- Co$_{8}$Al(001) slab [No. 139], 5.2 Å film: PET-OMat-S (machine-learned potential) surface energy 2.51 J/m²
- Cr$_{2}$MnPd$_{9}$ [No. 123], Cu-for-Pd substitution (site 3 of 4), 1 in 36: PBEsol density of states within about 0.4 eV of the Fermi level 1.162 states/eV per atom, spin polarisation near the Fermi level 45.84 %, largest spin moment on one atom 3.890 μB
- WPd$_{3}$ [No. 69]: r2SCAN density of states within about 0.4 eV of the Fermi level 0.612 states/eV per atom
- CaTiGe$_{2}$O$_{7}$ [No. 5], P-for-O substitution (site 2 of 4), 1 in 21: r2SCAN net spin moment of the cell 1 μB, largest spin moment on one atom 0.383 μB
- HfTi$_{4}$NbN$_{6}$ [No. 6], neutral B at an interstitial site, 24-atom cell, from the pure elements: HSE06 (remark: doubtful: it includes the strain energy of another functional's geometry) defect formation energy 5.76 eV
- TaNbW2 [Fm-3m], neutral Ta vacancy, 32-atom cell: r2SCAN density of states within about 0.4 eV of the Fermi level 0.720 states/eV per atom
- Sc$_{5}$Ga$_{2}$N$_{7}$(100) slab [No. 12], 9.8 Å film: HSE06 (remark: doubtful: the cell, or its vacuum, may be too small for this result) surface energy 1.56 J/m²
- RuAuZn$_{2}$ [No. 123]: optB88-vdW density of states within about 0.4 eV of the Fermi level 0.414 states/eV per atom
- NaLiAl$_{2}$Se$_{4}$ [No. 82]: sX-LDA (remark: doubtful: it includes the strain energy of another functional's geometry) energy of mixing from LiAlSe2 and NaAlSe2 in the I-42d structure 20.39 meV/atom
- Al$_{2}$YBiO$_{6}$ [No. 8]: WC (remark: doubtful: it includes the strain energy of another functional's geometry) energy of mixing from AlBiO3 and AlYO3 in the C2/m structure 14.02 meV/atom
- In$_{2}$BSb$_{3}$ [No. 119]: PBEsol density of states within about 0.2 eV of the Fermi level 0.143 states/eV per atom, shear modulus (Hill average) 22.30 GPa, Young's modulus (Hill average) 58.81 GPa, elastic constant C11 78.14 GPa, elastic constant C12 38.71 GPa, elastic constant C13 41.96 GPa
- Co$_{6}$NiSi$_{7}$ [No. 12]: HSE06 density of states within about 0.4 eV of the Fermi level 0.200 states/eV per atom, spin polarisation near the Fermi level -24.81 %, largest spin moment on one atom 1.101 μB
- SrTa$_{4}$O$_{11}$ [No. 182], C-for-O substitution (site 3 of 3), 1 in 22: r2SCAN+D3(BJ)-ATM calculated widest gap near the Fermi level 1.590 eV, calculated gap between filled and empty levels 1.590 eV
- Y$_{2}$MnS$_{4}$ [No. 36], neutral Y-site vacancy (7-fold site), 28-atom cell: GAM (remark: not the ground state) net spin moment of the cell 17 μB, largest spin moment on one atom 4.410 μB
- zinc-blende AlN, Zr-for-Al substitution, 1 in 27: r2SCAN+rVV10 substitution energy 2.55 eV
- TiMo [No. 59]: HSE06 density of states within about 0.4 eV of the Fermi level 0.706 states/eV per atom
- CsK$_{2}$CdF$_{5}$ [No. 71]: PBEsol (remark: doubtful) hole mass (harmonic mean over directions) 1.864 m_e
- Ga3Al2NP4 [Cm], Sb substituting for P (site 1 of 4), 1 in 12: DD-r2SCANH calculated widest gap near the Fermi level 1.572 eV, calculated gap between filled and empty levels 1.572 eV
- FeBi$_{2}$HfO$_{6}$(010) slab [No. 14], 12.0 Å film: r2SCAN+rVV10 net moment 0.40 μB per atom
- EuPt$_{2}$ [No. 227]: mBEEF density of states within about 0.4 eV of the Fermi level 2.263 states/eV per atom, spin polarisation near the Fermi level 78.05 %, largest spin moment on one atom 6.692 μB [lab value: ordered moment 7 μB (single crystal, for Eu, magnetization)]
- InAlB2N4 [Pm], neutral Al-on-In antisite, 32-atom cell: PBE0 calculated widest gap near the Fermi level 4.643 eV, calculated gap between filled and empty levels 4.643 eV
- RuAgCu$_{2}$(11$\bar{2}$0) slab [No. 156], 5.3 Å film: BEEF-vdW (remark: doubtful: it includes the strain energy of another functional's geometry) surface energy 1.42 J/m²
- wurtzite AlAs(11$\bar{2}$0) slab [No. 186], 14.0 Å film: rSCAN electron affinity 3.87 eV [lab value: AlAs (F-43m): electron affinity 3.5 eV (300 K)]
- CaIrGa4 [Pmma], Hg substituting for Ga (next to 2 Ca, 8 Ga and 2 Ir), 1 in 16: r2SCAN substitution energy 0.59 eV
- Ti$_{3}$NbN$_{4}$ [No. 221]: r2SCAN lattice constant a 4.285 Å
- Hf$_{4}$NiPtSi$_{6}$ [No. 42]: PBEsol density of states within about 0.4 eV of the Fermi level 0.298 states/eV per atom, energy of mixing from Hf2NiSi3 and Hf2PtSi3 in the Fmmm structure 2.044 meV/atom
- InGa2Al2P5 [Cm], neutral Ga vacancy (site 1 of 2), 30-atom cell, from the pure elements: r2SCAN defect formation energy 5.16 eV
- Sn$_{2}$PtS$_{4}$Se$_{2}$ [No. 8], isolated sheet, 1 layer: HSE06+D3 calculated smallest direct gap 2.271 eV
- Sr$_{2}$YSbO$_{6}$ [No. 148]: PBEsol energy of formation -2.76 eV per atom
- Ag$_{3}$Cu(11$\bar{2}$0) slab [No. 166], 7.0 Å film: MS-B86bl work function 4.03 eV
- ordered Co$_{3}$Al$_{1.5}$Ga$_{2.5}$ [No. 6]: HSE06 calculated band gap 0.00 eV
- SnSi4 [Imm2]: LDA calculated gap between filled and empty levels 0.000 eV